Calculated properties

With r2SCAN+D3(BJ)-ATM, we obtain for RhAsSe (P213) (remark: without LO-TO splitting) a highest optical phonon frequency at Γ of 279 cm-1.

With GGA-PBEsol, we obtain for In2Au4AsBi (Fmmm, no. 69) (in the unit cell of In2Au4SbBi) (remark: without LO-TO splitting) a highest optical phonon frequency at Γ of 129 cm-1.

Calculations on ordered AlAs0.5Sb0.5 (Pmn21, no. 31) with DFT-LDA yield a conduction-band effective mass of 0.21 m0.

Calculations on Pt2ScMgSr (I-4m2, no. 119) with PET-OMat-S (machine-learned potential) yield an E_f of -0.91 eV/atom.

With GGA-PBEsol, we obtain for ordered Ta0.25Nb0.75P (Cm, no. 8) an E_f of -1.09 eV/atom.

With DFT-LDA, we obtain for BiNa3S4 (I-43m, no. 217) a conduction-band effective mass of 0.59 m0.

With DFT-LDA, we obtain for ordered Zr2.5Ti0.5Sn (I4/mmm, no. 139) a mean density of states in a window of roughly ±0.4 eV centred on EF of 1.172 states/eV per atom.

Calculations on ZnHgSSe (R3m, no. 160) ((0001)-plane biaxial strain: -1.5%) with optPBE-vdW (remark: without LO-TO splitting) yield a highest optical phonon frequency at Γ of 276 cm-1.

Calculations on Zn2MgGe3 (Cmmm, no. 65) with r²SCAN yield a mean density of states in a window of roughly ±0.2 eV centred on EF of 0.347 states/eV per atom.

Calculations on ordered MgTe0.75Se0.25 (Amm2, no. 38) with PET-OMAD-S (machine-learned potential) yield an E_f of -0.88 eV/atom.

Calculations on GaZnTi2 (I4/mmm, no. 139) with r²SCAN yield a bulk resistivity at room temperature of 27.6 μΩ cm.

With MS-PBEl, we obtain for ordered MgTe0.5Se0.5 (P4/mmm, no. 123) (1/1 SL) (remark: doubtful) a mh* (harmonic average over directions) of 0.367 m0.

With SCAN, we obtain for CV2 (P-3m1, no. 164) (+2% [0001] uniaxial strain) a volume per atom of 10.9 Å³ per atom. Experiment gives unstrained CV2 (Pbcn) a volume of 10.99 Å³/atom (diffraction).

Calculations on Ga3B2NP4 (R3m) with HSE yield a calculated minimum direct band gap of 0.385 eV and a mh* (harmonic average over directions) of 0.302 m0.

With r²SCAN, we obtain for Ca3AlGa2Si2NbO14 (C2) (+1% uniaxial strain along [100], other dimensions held) a min. optical phonon freq. at Γ (imag. as negative) of 58.18 cm-1, a mean clamped-ion dielectric constant of 3.281 and an orientationally averaged refractive index in the long-wavelength limit of 1.811.

Calculations on Al3Cu2Ni (Cmmm, no. 65) with SCAN (remark: doubtful: it includes the strain energy of another functional's geometry) yield an E_f of -0.48 eV/atom.

With GGA-PBEsol, we obtain for Ca2LiSbO (P4/mmm, no. 123) (remark: without LO-TO splitting) a highest optical phonon frequency at Γ of 321 cm-1.

With MS-B86bl, we obtain for Y2CrN (R-3m) (+3% biaxial strain in the (0001) plane) a mean density of states in a window of roughly ±0.2 eV centred on EF of 0.528 states/eV per atom, a ⟨vF⟩ of 2.970 10⁵ m/s, a spin polarisation near the Fermi level of 8.70 %, a maximum local spin moment of 3.967 μB, an energy difference ΔE with respect to the unstrained lattice of 19.17 meV/atom and a mean in-plane stress σ∥ (positive = tensile) of 4.823 GPa.

Calculations on In3Te4 (R-3m, no. 166) with HSE06+D3(BJ) yield a mean density of states in a window of roughly ±0.2 eV centred on EF of 0.174 states/eV per atom.

With HSE, we obtain for SnPbS3 (C2/m, no. 12) a volume per atom of 26.1 Å³ per atom.

With GFN1-xTB (tight binding), we obtain for Mo2WSe6 (Cm) (at 0.5 GPa) (remark: doubtful: it relaxed to a cell whose proportions differ from the given one's by over 8%) a calculated band-gap energy of 1.19 eV.

Calculations on Na2RbH3 (Immm, no. 71) (-0.75% [001] uniaxial strain) with HSE yield a calculated minimum direct band gap of 4.178 eV, an energy difference ΔE with respect to the unstrained lattice of 0.103 meV/atom and a uniaxial stress (+ tensile, − compressive) of -0.239 GPa.

Calculations on tau-MnAl (P4/mmm) with BEEF-vdW yield a mean density of states in a window of roughly ±0.2 eV centred on EF of 0.546 states/eV per atom, a ⟨vF⟩ of 4.627 10⁵ m/s, a spin polarisation near the Fermi level of -40.70 % and a maximum local spin moment of 2.387 μB. As measured, MnAl (τ, P4/mmm) has an ordered moment of 1.94 μB (for Mn).

With WC, we obtain for InAlS3 (Cc, no. 9) (remark: doubtful: it includes the strain energy of another functional's geometry) a ΔE_mix vs. I41md In2S3 and I41md Al2S3 of -5.159 meV/atom.

With r2SCAN+D3(BJ)-ATM, we obtain for ScOI (C2/m, no. 12) a volume per atom of 22.5 Å³ per atom.

Calculations on Au2Sc2Sr3O5Se2 (I4/mmm, no. 139) with r2SCAN+D3(BJ) yield a volume per atom of 16.8 Å³ per atom.

Calculations on Al3AgY3Si2 (P-62m, no. 189) with HSE (remark: doubtful) yield a mean density of states in a window of roughly ±0.2 eV centred on EF of 0.408 states/eV per atom.

Calculations on fergusonite NbLaO4 (C2/c, no. 15) ((010)-plane biaxial strain: +2%) with HSE yield a calculated band-gap energy of 5.30 eV. Measurements on unstrained NbLaO4 (monoclinic fergusonite, C2/c) find a band gap of 4.35 eV (powder, UV-vis diffuse reflectance).

Calculations on Tl2MgCaCl6 (R-3, no. 148) with GGA-PBEsol yield an E_f of -1.71 eV/atom.

Calculations on SrHOI (P63mc, no. 186) with r2SCAN+D4 yield a min. optical phonon freq. at Γ (imag. as negative) of 30.30 cm-1, a mean clamped-ion dielectric constant of 3.276, an orientationally averaged refractive index in the long-wavelength limit of 1.810 and a birefringence Δn (ne − no) of -0.005.

With GGA-PBEsol, we obtain for CdIn2S4 (I-42m) (+1.5% shear strain between [001] and [100]) (remark: doubtful) a static relative permittivity of 10.0. In the lab, unstrained CdIn2S4 (Fd-3m) shows a static permittivity of 17.

With HSEsol, we obtain for Cd4SSeTe2 (Cm, no. 8) a conduction-band effective mass of 0.11 m0.